DFT results

2H-WS2 (P63/mmc) by r2SCAN+rVV10 (remark: without LO-TO splitting) -> highest phonon wavenumber at q = 0 (without LO–TO splitting) 444 cm-1; vs lab value: highest zone-centre phonon 438 cm⁻¹ (at 300 K, by infrared reflectance, on a pressed pellet)
β-Li3TaO4 by r2SCAN meta-GGA (remark: without LO-TO splitting) -> highest phonon wavenumber at q = 0 (without LO–TO splitting) 809 cm-1